* BN (F-43m), -1% biaxial strain in the (110) plane: PBEsol harmonic mean of the directional hole effective masses 0.520 m_0, E_strain 4.046 meV atom⁻¹, mean biaxial stress (tension positive) -10.70 GPa
* Zn2MgO3 (I-4m2), +4.5% uniaxial strain along [001], other dimensions held: RPBE+D3 harmonic mean of the directional hole effective masses 0.677 m_0
* 2H-stannic sulfide, -1% biaxial strain in the (0001) plane: PBE+D3 harmonic mean of the directional hole effective masses 0.602 m_0, E_strain 2.215 meV atom⁻¹, mean biaxial stress (tension positive) -1.526 GPa
* BaCd2Sb2 (P-3m1): PET-OMAD-S (machine-learned potential) B_0 40 GPa
* B2 TiRu (Pm-3m): PBEsol heat of formation -0.8 eV/atom; vs lab value: formation enthalpy = -154 kJ/mol (by calorimetry)
* PbCd (P4/mmm): PBEsol transverse wave speed c_T in a polycrystalline solid 0.952 km s⁻¹, θ_D^el 108.6 K
* B1 lanthanum monosulphide: PBEsol near-Fermi-level density of states (DOS, window half-width ≈ 0.2 eV) 0.558 states/eV per atom, ⟨v_F⟩ 7.068 10⁵ m/s, polarization-averaged intraband plasma energy 5.870 eV, orientationally averaged ρλ figure of merit 10.91 10⁻¹⁶ Ω m²
* L12 titanium trialuminide (Pm-3m): PBEsol B_0 112 GPa; vs lab value: TiAl3 (tI8, I4/mmm): bulk modulus = 105.6 GPa (polycrystal, average of single-crystal constants)